Computed values

Within r²SCAN+rVV10, BaSrHgSi (F-43m, #216) is found to have a computed direct gap Eg,dir of 0.466 eV.

Within HSE06+D3(BJ), C2H2N6O4 (P21/c) is found to have a computed direct gap Eg,dir of 4.987 eV.

Within GW (G0W0@r²SCAN), Mg2Hf2SnO8 (C2/m) is found to have a computed direct gap Eg,dir of 6.085 eV.

WMo2S2Se4 (P3m1, #156) was studied in HSEsol, where its computed direct gap Eg,dir equals 1.397 eV.

Within PBEsol, Al5P2As2Sb (C2, #5) is found to have a computed direct gap Eg,dir of 1.465 eV.

C6H4F4Br2As2 (P-1, #2) was studied in LDA, where its computed direct gap Eg,dir equals 2.310 eV.

BeAs2 (P2_1/c, #14) (at 5 GPa) was studied in HSE06, where its computed direct gap Eg,dir equals 1.448 eV and its hole effective mass (harmonic mean over directions) equals 0.308 m_0.

Bi2Te3 (Fmm2) was studied in TASK, where its computed direct gap Eg,dir equals 1.100 eV. In experiments on Bi2Te3 (R-3m), the smallest direct gap is 0.18 eV.

Pb2AlTaO6 (P4/mmm, #123) (on the lattice of Pb2FeTaO6) was studied in HSE06, where its computed direct gap Eg,dir equals 2.845 eV and its median ħω of optical transitions equals 7.184 eV.

Within HSE06, HfWO4 (C2/m, #12) is found to have a computed direct gap Eg,dir of 0.812 eV.

Within r²SCAN+D3(BJ), C18H12Br4 (P-1) (at 8 GPa) is found to have a computed direct gap Eg,dir of 1.165 eV.

Within M06-2X, rock-salt SnTe (Fm-3m, #225) (+1.5% uniaxial strain along [111]) is found to have a computed direct gap Eg,dir of 2.243 eV. As measured, unstrained SnTe (Fm-3m) has a band gap of 0.18 eV.

Ca2Al2Te5 (P-3m1, #164) (-0.8% biaxial strain in the (0001) plane) was studied in HSE03, where its computed direct gap Eg,dir equals 0.953 eV.

Ba5N4 (Cmce) was studied in HSE06, where its computed direct gap Eg,dir equals 1.381 eV.

SbSe2 (C2/m) (+2% biaxial strain in the (001) plane, other dimensions held) was studied in HSE06+D3, where its computed direct gap Eg,dir equals 1.336 eV, its E_strain equals 6.532 meV per atom and its average in-plane stress (tensile positive) equals 1.889 GPa.

Within DD-r²SCANH, Bi2CN2O2 (P63/mmc) is found to have a computed direct gap Eg,dir of 3.476 eV.

Cl (Cmce, #64) was studied in GW (G0W0@HSE06), where its computed direct gap Eg,dir equals 7.093 eV.

Within M06-2X, ZrSeTe (I2_12_12_1, #24) is found to have a computed direct gap Eg,dir of 4.191 eV and a median ħω of optical transitions of 6.881 eV.

Within r²SCAN50, InGaAl8As4P6 (Pm) (+0.75% biaxial strain in the (001) plane) is found to have a computed direct gap Eg,dir of 4.292 eV.

Rb2KNb3O9 (P3m1, #156) (at 12 GPa) was studied in PBEsol, where its computed direct gap Eg,dir equals 2.084 eV.

CF5NS2 (P-1, #2) (-1% biaxial strain in the (100) plane) was studied in TASK, where its computed direct gap Eg,dir equals 4.418 eV.

Within evGW@r²SCAN, CuNbO3 (P2_1/c, #14) (+1% biaxial strain in the (001) plane) is found to have a computed direct gap Eg,dir of 1.724 eV and a median ħω of optical transitions of 5.397 eV. Measurements on unstrained CuNbO3 (C2/m) find a smallest direct gap of 2.09 eV (powder, diffuse reflectance).

Within mBEEF, Al2PAs (R3m, #160) is found to have a computed direct gap Eg,dir of 2.846 eV.

Within LDA, BaSbO3 (C2/m, #12) is found to have a computed direct gap Eg,dir of 1.842 eV. When BaSbO3 (breathing-distorted cubic perovskite, Fm-3m) is measured, the smallest direct gap is 2.54 eV (powder, 300 K, diffuse reflectance spectroscopy).

BaAgAuSiTe3Se (P1) was studied in HSE06, where its computed direct gap Eg,dir equals 0.937 eV and its hole effective mass (harmonic mean over directions) equals 0.325 m_0.

Hf3ZrNi4Ga2Sb2 (C2, #5) (+1.2% uniaxial strain along [001]) was studied in HSE06, where its computed direct gap Eg,dir equals 0.599 eV, its E_strain equals 1.611 meV per atom and its tension-positive uniaxial stress equals 2.583 GPa.

Na2H16SO12 (P-1, #2) (+2.25% biaxial strain in the (001) plane) was studied in HSE06+D3, where its computed direct gap Eg,dir equals 7.021 eV.

Within HSE06, γ-MgH2 (-1.6% uniaxial strain along [010]) is found to have a computed direct gap Eg,dir of 4.726 eV, a hole effective mass (harmonic mean over directions) of 1.016 m_0, an E_strain of 0.678 meV per atom and a tension-positive uniaxial stress of -1.270 GPa.

Cd2Al2Se3Te2 (P-3m1, #164) was studied in rev-vdW-DF2, where its computed direct gap Eg,dir equals 0.963 eV.

Within PBEsol0, In6AsN5 (P31m) is found to have a computed direct gap Eg,dir of 1.071 eV.

LaClAt2 (R3m, #160) was studied in N12-SX, where its computed direct gap Eg,dir equals 2.978 eV and its hole effective mass (harmonic mean over directions) equals 0.527 m_0.

W2TiS5Te (Cm) was studied in r²SCAN+D3(BJ), where its computed direct gap Eg,dir equals 0.431 eV.